1. TiSSe in R3m, sheet, 1 layer: r2SCAN+rVV10 VBM depth below vacuum 6.48 eV
2. orthorhombic BaF2 in Pnma, (001) surface, 16.0 Å film: DFT-PBEsol VBM depth below vacuum 6.81 eV
3. tetragonal K₂CdSiSe₄(100) surface in I4̄, film 3.8 angstroms in thickness: DFT (LDA) VBM depth below vacuum 5.20 eV
4. orthorhombic SnO in Pbcm, two-dimensional crystal, 1 monolayer: vdW-DF-cx VBM depth below vacuum 4.86 eV; vs lab value: SnO (P4/nmm): ionisation energy = 4.65 eV (film, p-type, measured in air, photoelectron spectroscopy in air)
5. PtTeSe, sheet: DFT-PBE (remark: doubtful) VBM depth below vacuum 4.82 eV
6. hexagonal-diamond Ge in P63/mmc, (11-20) surface, 12.0 Å film, hydrogen-capped: DFT-PBEsol VBM depth below vacuum 4.34 eV
7. trigonal In₃P₂As(112̄0) surface in P3m1, film 8.3 angstroms in thickness: DFT-PBE VBM depth below vacuum 5.02 eV
8. monoclinic GeSi₂N₄(010) surface in P2₁/m, film 4.5 angstroms in thickness: HSE06@PBE VBM depth below vacuum 6.77 eV
9. monoclinic ZrO2 in P21/c, (010) surface, 13.1 Å film: DFT (r2SCAN) VBM depth below vacuum 3.71 eV
10. InSb-I(110) surface, film 13.7 angstroms in thickness: DFT (LDA) VBM depth below vacuum 4.69 eV; vs lab value: ionisation energy = 4.84 eV (single crystal, (110) face, 1x1 surface)
11. rutile TiO₂(001) surface in P4₂/mnm, film 4.4 angstroms in thickness: DFT-PBEsol VBM depth below vacuum 5.39 eV; vs lab value: ionisation energy = 7.57 eV (single crystal, (001) face, UPS work function plus XPS valence-band edge)
12. 1T-SnSe2 in P-3m1, sheet, 5 layers: PBE+D3(BJ) VBM depth below vacuum 5.81 eV
13. GaSe, sheet: DFT (LDA) VBM depth below vacuum 5.99 eV
14. orthorhombic SnHfS₃(010) surface in Pnma, film 3.7 angstroms in thickness: DFT-PBEsol VBM depth below vacuum 6.13 eV
15. monoclinic WMo₂S₆ in Cm, two-dimensional crystal, N = 2 layers: DFT-PBEsol (remark: doubtful) VBM depth below vacuum 5.47 eV
16. trigonal Cs₂PtC₂(112̄0) surface in P3̄m1, film 5.8 angstroms in thickness: DFT (r2SCAN) VBM depth below vacuum 1.03 eV
17. tetragonal ordered Ga₀.₈Al₀.₂As(100) surface in I4̄, film 13.5 angstroms in thickness: PBE+D4 VBM depth below vacuum 4.91 eV
18. pyrite-type ZnSe₂(110) surface in Pa3̄, film 8.8 angstroms in thickness: DFT-PBE VBM depth below vacuum 5.15 eV
19. rhombohedral Ga₂Al₃PSb₄(112̄0) surface in R3m, film 4.2 angstroms in thickness: DFT-PBEsol VBM depth below vacuum 5.14 eV
20. Ge₄H, two-dimensional crystal: DFT (r2SCAN) VBM depth below vacuum 4.58 eV
21. bulk Janus 3R-MoSSe, two-dimensional crystal, N = 2 layers: hybrid DFT (HSE06) (remark: doubtful) VBM depth below vacuum 6.17 eV
22. rock-salt BaSe in Fm-3m, (001) surface, 16.7 Å film: PBE+D3 VBM depth below vacuum 4.24 eV; vs lab value: BaSe (cubic, Fm-3m): ionisation energy = 4.7 eV (298 K, photoelectric threshold)
23. NbVO5 in Cm, (010) surface, 3.7 Å film: hybrid DFT (HSE06) VBM depth below vacuum 7.91 eV
24. rhombohedral Al₂AsBi(112̄0) surface in R3m, film 4.2 angstroms in thickness: PBE+D3 VBM depth below vacuum 4.91 eV